We ran PBE on Mo6PtAl (space group Pm-3) and found that its density of states within about 0.4 eV of the Fermi level is 0.666 states/eV per atom.
We ran LAK on the Ru_{Ni} defect in cubic CoNi3Si8 (space group Pm-3m) (1-in-12 replacement) (remark: doubtful) and found that its density of states within about 0.4 eV of the Fermi level is 0.140 states/eV per atom.
We ran PBEsol on orthorhombic Y3Hf (space group Imm2) and found that its density of states within about 0.4 eV of the Fermi level is 1.433 states/eV per atom, its Drude plasma energy (mean over directions) is 3.127 eV, its resistivity times mean free path, ρλ (mean over directions) is 14.40 10⁻¹⁶ Ω m² and its energy of mixing from Y and Hf in the P63/mmc structure is 119.3 meV/atom.
When Co3Ni2Si10 (space group R-3m) is calculated with r²SCAN, the density of states within about 0.4 eV of the Fermi level is 0.211 states/eV per atom.
When double perovskite Ba2MnMoO6 is calculated with LAK, the density of states within about 0.4 eV of the Fermi level is 0.079 states/eV per atom and the largest spin moment on one atom is 4.463 μB. As measured, it has an ordered moment of 3.87 μB (for Mn, 1.5 K, neutron powder diffraction).
We ran PBE on the (010) surface of RhSi (space group P21/c) (6.9 Å film) and found that its density of states within about 0.4 eV of the Fermi level is 0.378 states/eV per atom.
We ran LDA on V substituting for Nb in C40 NbSi2 (space group P6222) (16.7% V) and found that its density of states within about 0.4 eV of the Fermi level is 0.344 states/eV per atom.
When monoclinic B6N3AsP2 (space group Cm) is calculated with GFN1-xTB (tight binding), the density of states within about 0.4 eV of the Fermi level is 0.000 states/eV per atom.
We ran r2SCAN+SOC on cubic Sc4Ir7Si6 (space group Im-3m) and found that its density of states within about 0.4 eV of the Fermi level is 0.423 states/eV per atom.
We ran revPBE on trigonal AgPtCu (space group P3m1) and found that its density of states within about 0.4 eV of the Fermi level is 0.404 states/eV per atom.
We ran r²SCAN on trigonal Nb2VTiN4 (space group P-3m1) and found that its density of states within about 0.4 eV of the Fermi level is 0.506 states/eV per atom.
We ran PBEsol on monoclinic Mn2FeCo5 (space group C2/m) and found that its density of states within about 0.4 eV of the Fermi level is 1.272 states/eV per atom, its spin polarisation near the Fermi level is -21.00 %, its largest spin moment on one atom is 2.614 μB and its energy of mixing from MnFe3 and MnCo3 in the R-3m structure is -5.733 meV/atom.
We ran PBE+D3(BJ) on the Cl_{S} defect (next to 3 Nb) in hexagonal NbWS4 (space group P-6m2) (x_Cl = 25%) (remark: doubtful: the average over energy may be far from the value at the Fermi level itself, and can even change the other way) and found that its density of states within about 0.4 eV of the Fermi level is 0.024 states/eV per atom.
When SiSn (space group R3m) is calculated with PBE, the density of states within about 0.4 eV of the Fermi level is 0.191 states/eV per atom.
When α-molybdenum diboride (space group P6/mmm) is calculated with rSCAN, the density of states within about 0.4 eV of the Fermi level is 0.465 states/eV per atom.
We ran PBEsol on the Ba_{La} defect in tetragonal LaYCu2Sb4 (space group P4mm) (1-in-4 replacement) and found that its density of states within about 0.4 eV of the Fermi level is 0.316 states/eV per atom.
When rhombohedral CaSiGe (space group R3m) is calculated with rSCAN, the density of states within about 0.4 eV of the Fermi level is 0.221 states/eV per atom.
We ran PBE on the neutral V_{Nb} defect in hexagonal TiNb2MoN4 (space group P-6m2) (32-atom simulation cell) (remark: doubtful) and found that its density of states within about 0.4 eV of the Fermi level is 0.396 states/eV per atom, its net spin moment of the cell is 2.485 μB and its largest spin moment on one atom is 0.478 μB.
We ran PBE on monoclinic Sc2TaNbRu4Si4 (space group Pm) and found that its density of states within about 0.4 eV of the Fermi level is 0.571 states/eV per atom and its energy of mixing from ScTaRu2Si2 and ScNbRu2Si2 in the Pmn21 structure is -0.241 meV/atom.
We ran vdW-DF-cx on the Al_{Ir} defect in orthorhombic TiIrO4 (space group Cmmm) (1-in-4 replacement) and found that its density of states within about 0.4 eV of the Fermi level is 0.347 states/eV per atom.
We ran LDA on α-chromium (remark: doubtful) and found that its density of states within about 0.4 eV of the Fermi level is 0.737 states/eV per atom, its Drude plasma energy (mean over directions) is 7.441 eV and its resistivity times mean free path, ρλ (mean over directions) is 5.618 10⁻¹⁶ Ω m².
We ran PBE on Al4C (space group R-3m) and found that its density of states within about 0.4 eV of the Fermi level is 0.208 states/eV per atom.
When cubic SrLa2In (space group Fm-3m) is calculated with PBE, the density of states within about 0.4 eV of the Fermi level is 1.121 states/eV per atom, the elastic constant C11 is 28.71 GPa, the elastic constant C12 is 32.54 GPa and the elastic constant C44 is 26.25 GPa.
We ran PBEsol on ZnCd3Te4 (space group Pm-3m) and found that its density of states within about 0.4 eV of the Fermi level is 0.379 states/eV per atom.